Calculated properties

Pt2InGa (space group P4/mmm) was studied in MACE-MPA-0 (machine-learned potential), where its formation energy equals -0.45 eV per atom.
InAl3P3Sb (space group R3m) was studied in PBEsol, where its lowest optical phonon at the zone centre (negative if imaginary) equals 44.79 cm⁻¹.
Within r2SCAN, LaYCu2Ga2 (space group P-3m1) is found to have a density of 6.616 g/cm³, a mean distance to the nearest neighbour of 2.731 Å, a lattice constant a of 4.384 Å, a lattice constant c of 7.455 Å and a mean distance from the Ga site to its 3 nearest neighbours of 2.532 Å.
omega-phase niobium (+3% uniaxial strain along [1-100]) was studied in PET-OMAD-S (machine-learned potential) (remark: without LO-TO splitting), where its highest zone-center phonon frequency equals 175 cm⁻¹.
MgZnSi2P4 (space group Cm) was studied in vdW-DF2, where its volume equals 21.6 Å³ per atom.
Within vdW-DF-C09, CsRbSnBrCl3I2 (space group C2) is found to have a calculated band gap of 0.85 eV.
ZrSi3CGe3 (space group R3m) was studied in PBEsol, where its formation energy equals 0.04 eV per atom.
Within PBEsol, TaNiSi (space group F-43m) is found to have a lowest optical phonon at the zone centre (negative if imaginary) of 239.0 cm⁻¹ and an electrons' mean free path at 300 K of 1.721 nm.
Na4GaI2Cl3 (space group Cm) was studied in r2SCAN, where its mean distance from I to its 6 nearest neighbours equals 3.170 Å and its mean distance from Cl to its 6 nearest neighbours equals 2.939 Å.
MoCo (space group P4/mmm) (+2% biaxial strain in the (001) plane, other dimensions held) was studied in HSE06, where its lowest optical phonon at the zone centre (negative if imaginary) equals 159.4 cm⁻¹.
Within r2SCAN, rocksalt hafnium carbide (+3% biaxial strain in the (111) plane) is found to have a lowest optical phonon at the zone centre (negative if imaginary) of 358.6 cm⁻¹.
Within MS1, PdAgN2 (space group P63/mmc) is found to have a density of states within about 0.2 eV of the Fermi level of 0.813 states/eV per atom.
Within OFR2, fcc aluminum (-3.6% uniaxial strain along [111], other dimensions held) is found to have a density of states within about 0.2 eV of the Fermi level of 0.361 states/eV per atom, a mean Fermi velocity of 14.70 10⁵ m/s, a Drude plasma energy (mean over directions) of 12.22 eV, a Drude plasma energy (in the basal plane) of 12.41 eV, a Drude plasma energy (along c) of 11.82 eV and a resistivity times mean free path, ρλ (mean over directions) of 5.292 10⁻¹⁶ Ω m². In experiments on unstrained Al (Fm-3m), the plasma energy is 15.1 eV (Drude plasma energy), the plasma energy is 14.98 eV, the plasma energy is 14.8 eV and the product of resistivity and mean free path is 7.6 10⁻¹⁶ Ω m² (single crystal, by Fuchs' model, residual resistivity against thickness).
TaVB4 (space group Immm) was studied in PET-OMat-S (machine-learned potential) (remark: without LO-TO splitting), where its highest zone-center phonon frequency equals 856 cm⁻¹.
Mg3Co2Ga (space group P4/mmm) was studied in HSE06 (remark: doubtful: it relaxed to a cell whose proportions differ from the given one's by over 8%), where its volume equals 17.3 Å³ per atom.
Within LDA, rocksalt rubidium hydride (space group Fm-3m) is found to have a volume of 24.3 Å³ per atom. As measured, it has a volume of 27.35 Å³/atom (298 K, diffraction).
TaNbSi2C4 (space group P3m1) was studied in PET-OMat-S (machine-learned potential), where its lowest optical phonon at the zone centre (negative if imaginary) equals 60.35 cm⁻¹.
Within PBEsol, ScAg2InO4 (space group P-3m1) is found to have a formation energy of -1.69 eV per atom.
Within rVV10, ZnSb2Te (space group R3m) is found to have a bulk modulus of 33 GPa.
Cu2ZrTe3 (space group C2/m) (at 4 GPa) was studied in r2SCAN, where its volume equals 23.6 Å³ per atom.
Within PBEsol, Al4Ga2Sb5As (space group R3) is found to have an elastic constant C33 of 117.7 GPa, an elastic constant C44 of 24.54 GPa, a highest zone-centre vibration of the computed cell of 323.4 cm⁻¹, an energy of mixing from Al2GaSb3 and Al2GaAs3 in the R3 structure of 1.659 meV/atom, a Poisson's ratio (Hill average) of 0.268 and a Vickers hardness (empirical estimate) of 4.635 GPa.
Within HISS, Hf4TaNbC6 (space group C2/m) is found to have a density of states within about 0.4 eV of the Fermi level of 0.174 states/eV per atom.
Zr4AuCu (space group Cmmm) was studied in HSE06, where its formation energy equals -0.29 eV per atom.
LiBiOSe (space group P4/nmm) was studied in rVV10, where its lowest optical phonon at the zone centre (negative if imaginary) equals 38.11 cm⁻¹.
rocksalt magnesium selenide (-3% uniaxial strain along [111]) was studied in PBEsol, where its lowest optical phonon at the zone centre (negative if imaginary) equals 199.7 cm⁻¹.
CuCo2Al3 (space group P4/mmm) was studied in HSE06, where its volume equals 11.8 Å³ per atom.
VNi (space group P21/m) (-1.6% uniaxial strain along [010]) was studied in PBEsol (remark: without LO-TO splitting), where its highest zone-center phonon frequency equals 318 cm⁻¹.
Be4Te3Se (space group Amm2) (+3% biaxial strain in the (010) plane, other dimensions held) was studied in SCAN+rVV10, where its calculated band gap equals 2.08 eV.
MgV2O6 (magnesium metavanadate) (space group C2/m) (-0.8% biaxial strain in the (001) plane) was studied in PBEsol (remark: doubtful: this method may have relaxed the cell to another structure than the given one), where its lowest optical phonon at the zone centre (negative if imaginary) equals 94.82 cm⁻¹ and its mean electronic relative permittivity equals 4.121.
Within PBEsol, TiSe2 (titanium diselenide) (space group Pbcn) (-2.4% biaxial strain in the (001) plane, other dimensions held) (remark: without LO-TO splitting) is found to have a highest zone-center phonon frequency of 335 cm⁻¹.
rock-salt PbSe (space group Fm-3m) (at 2 GPa) was studied in r2SCAN, where its volume equals 28.4 Å³ per atom. In experiments on PbSe (Fm-3m) at ambient pressure, the volume is 28.71 Å³/atom (diffraction).
KGaSe2 (space group I-42d) was studied in PET-OMAD-S (machine-learned potential), where its volume equals 28.3 Å³ per atom.